First-principles data

| formula | symmetry | case | method | result | lab value |
|---|---|---|---|---|---|
| rocksalt tin(II) telluride | - | - | rev-vdW-DF2 | relative total energy (Cmcm phase taken as zero) -35.89 meV/atom | - |
| NbRuN2 | P-6 | - | r2SCAN | calculated electronic band gap 0.00 eV | - |
| Cd6Se5Te | P3m1 | - | PET-OMat-S (machine-learned potential) | GH 14.93 GPa; E_Hill 40.01 GPa; elastic stiffness coefficient c11 62.10 GPa; elastic stiffness coefficient c12 33.15 GPa; elastic stiffness coefficient c13 28.78 GPa; elastic stiffness coefficient c33 70.78 GPa | - |
| Cs3Bi2Br9 | P-3m1 | +4.5% uniaxial strain along [1-100] | HSE06@PBE | calculated direct band gap 3.104 eV | unstrained Cs3Bi2Br9 (layered vacancy-ordered triple perovskite, P-3m1): optical gap = 2.58 eV (powder, 300 K, diffuse reflectance) |